Computed values

Calculations on In5GaAsSb5 (No. 8) with r²SCAN yield a cell volume per atom of 33.0 Å³ per atom.
Calculations on monoclinic InSe with PBE+D3(BJ) yield a cell volume per atom of 25.7 Å³ per atom.
Calculations on CdZnO2 (No. 115) with MACE-MPA-0 (machine-learned potential) yield a cell volume per atom of 14.5 Å³ per atom.
With GGA-PBEsol, we obtain for Ti4FeCo3 (No. 229) a cell volume per atom of 12.6 Å³ per atom.
With GGA-PBE, we obtain for MoSn2 (No. 180) a cell volume per atom of 19.9 Å³ per atom.
With PBE+D3, we obtain for Li3AlGa2O6 (No. 12) a cell volume per atom of 8.3 Å³ per atom.
Calculations on CaCdBr4 (No. 10) with LDA yield a cell volume per atom of 28.5 Å³ per atom.
Calculations on Ga5AlP5N (No. 8) with GGA-PBE yield a cell volume per atom of 19.1 Å³ per atom.
With PET-OMat-S (machine-learned potential), we obtain for HfNb3O8 (No. 47) a cell volume per atom of 12.5 Å³ per atom.
With GGA-PBE, we obtain for tarbuttite (HZn2PO5) a cell volume per atom of 11.0 Å³ per atom. Measurements on HZn2PO5 (P-1) find a volume of 10.82 Å³/atom (diffraction).
With GGA-PBE, we obtain for Li2Ag2Sn2SbAs3 (No. 42) a cell volume per atom of 24.8 Å³ per atom.
Calculations on MnP-type PtGe with GGA-PBE yield a cell volume per atom of 16.8 Å³ per atom. Experiment gives it a volume of 16.08 Å³/atom (diffraction).